First-principles data

* ZnCr2O4 (space group Fd-3m): BLYP (remark: the highest polar mode's) TO phonon at Γ 551 cm⁻¹
* magnetite (Fe<sub>3</sub>O<sub>4</sub>): r2SCAN+U spin moment of Fe 3.95 μB; vs experiment: ordered moment = 3.82 μB (single crystal, for Fe, 298 K, A (tetrahedral) site, 1.2% Ti, room temperature uncertain)
* NiSO<sub>4</sub> (space group Cmcm, no. 63): optB88-vdW lattice constant a 5.205 Å, lattice constant b 7.862 Å, lattice constant c 6.296 Å; vs experiment: a = 5.155, b = 7.842, c = 6.338 Å (diffraction, on the paper's own axes)
* Na<sub>2</sub>In<sub>2</sub>GeSe<sub>6</sub> (space group Cc, no. 9): r2SCAN lattice constant a 12.735 Å, lattice constant b 8.271 Å, lattice constant c 12.939 Å, cell angle β 108.56 degrees
* 1T-NiTe2 (space group P-3m1): r2SCANh spin moment of Ni 0.50 μB
* B1 CaO: BEEF-vdW, with its ensemble's spread formation energy -3.04 eV per atom; vs experiment: formation enthalpy = -151.9 kcal/mol, or -3.294 eV/atom (rock-salt, 298 K)
* CdO (space group Fm-3m, no. 225): rev-vdW-DF2 (remark: the same as its TO mode, since it is a metal in this method) LO phonon at Γ 250 cm⁻¹; vs experiment: zone-centre LO phonon = 527 cm⁻¹ (cubic)
* BaMn<sub>2</sub>As<sub>2</sub> (space group I4/mmm, no. 139): PBEsol lattice constant a 4.006 Å, lattice constant c 13.026 Å; vs experiment: a = 4.169, c = 13.473 Å (tetragonal ThCr2Si2-type, single crystal, 293 K, single-crystal x-ray diffraction)
* CaSnSiO<sub>5</sub> (space group C2/c, no. 15): HSE06+D3 formation energy -2.69 eV per atom
* C14 TaMn<sub>2</sub>: PBE+D3 spin moment of Ta 0.02 μB, spin moment of Mn 0.86 μB
* CaCl2-type CaBr2 (space group Pnnm): r2SCAN-L lattice constant a 6.542 Å, lattice constant b 6.914 Å, lattice constant c 4.311 Å; vs experiment: a = 6.584, b = 6.871, c = 4.342 Å (diffraction, on the paper's own axes)
* NH<sub>4</sub>Cl (space group P-43m, no. 215): HSE06+D3 lattice constant a 3.808 Å